Experimentally, SnO (P4/nmm) has a band gap of 0.7 eV. At the r²SCAN+D3(BJ) level, alpha-SnO [P4/nmm] (remark: doubtful: so small a gap may close between the k-points) shows a computed band gap of 0.08 eV.
Measurements on unstrained AlPO4 (P3221) find an electronic permittivity of 2.35 (along c, optical value quoted from Weber's handbook). Measurements on unstrained AlPO4 (berlinite) find a refractive index of 1.529 (at 589 nm, single tabulated index). At the GGA-PBEsol level, AlPO4 [I-4] (biaxial ε∥ = +1%, (001) plane) shows a lowest optical phonon at the zone centre (negative if imaginary) of 110.1 cm⁻¹, a mean electronic relative permittivity of 2.154, a long-wavelength refractive index (mean over directions) of 1.468 and a birefringence (extraordinary less ordinary index) of 0.001.
According to GGA-PBEsol, ordered Ge0.25Si0.75C [P3m1] (biaxial ε∥ = +1.5%, (0001) plane) has a lattice constant a of 3.163 Å, a lattice constant c of 10.17 Å, a density of 3.863 g/cm³, a mean distance to the nearest neighbour of 1.903 Å, a shortest distance from C to its first shell of neighbours of 1.879 Å and a longest distance from C to its first shell of neighbours of 1.995 Å.
At the PBE+D3(BJ) level, NbWSSe3 [P3m1] (biaxial ε∥ = +1%, (0001) plane) shows a volume of 20.1 Å³ per atom.
At the GGA-PBEsol level, a free-standing 2D crystal of ordered In0.5Ga0.5Se shows a computed smallest direct gap of 1.645 eV.
At the GFN1-xTB (tight binding) level, zinc-blende SiGe [F-43m] shows an energy relative to the Cm structure of 2.00 meV/atom.
At the LAK level, Al2B4N3As3 [Amm2] (remark: doubtful: it includes the strain energy of another functional's geometry) shows an energy of formation of -0.12 eV per atom.
According to GGA-PBEsol, GeSi7 [Cm] has a volume of 20.3 Å³ per atom.
At the r²SCAN level, K6TiMn2F18 [P-3m1] shows a computed gap between filled and empty bands at the mesh's k-points, which can be wider than the band gap (0 if under 0.1 eV) of 3.26 eV.
At the GGA-PBE level, AlB7N8 [Cm] (+3% biaxial strain in the (001) plane, other dimensions held) shows an energy relative to the unstrained cell of 29.37 meV/atom and a mean in-plane stress, positive in tension of 23.03 GPa.
According to PET-OMAD-S (machine-learned potential), ordered Ta0.5Nb0.5N [P-6m2] has a shear modulus (Hill average) of 193.5 GPa, a Young's modulus (Hill average) of 479.6 GPa, an elastic constant C11 of 539.1 GPa, an elastic constant C12 of 177.5 GPa, an elastic constant C13 of 159.9 GPa and an elastic constant C33 of 695.8 GPa.
At the r²SCAN level, NaBe2Ge2 [P4/nmm] (keeping the CaBe2Ge2 lattice) shows a density of states within about 0.2 eV of the Fermi level of 0.270 states/eV per atom.
According to PET-MAD-S 1.6 (machine-learned potential), B2NP [R3m] (+2% biaxial strain in the (0001) plane, other dimensions held) has an energy relative to the unstrained cell of 11.22 meV/atom and a mean in-plane stress, positive in tension of 9.763 GPa.
At the PET-OMat-S (machine-learned potential) level, RhCo11 [Pmm2] (under 15 GPa pressure) shows a volume of 10.0 Å³ per atom.
According to GGA-PBEsol, Ca2TiGeN4 [I-4] (biaxial ε∥ = -3%, (001) plane) has a hole mass (harmonic mean over directions) of 1.878 m_e, an energy relative to the unstrained cell of 7.648 meV/atom and a mean in-plane stress, positive in tension of -2.530 GPa.
According to rigid-ion Morse (force field), ordered Mg0.5Zn0.5O [P-3m1] (ε_[11-20] = +1.2%, uniaxial) has an energy relative to the unstrained cell of 1.099 meV/atom and a uniaxial stress, positive in tension of 3.130 GPa.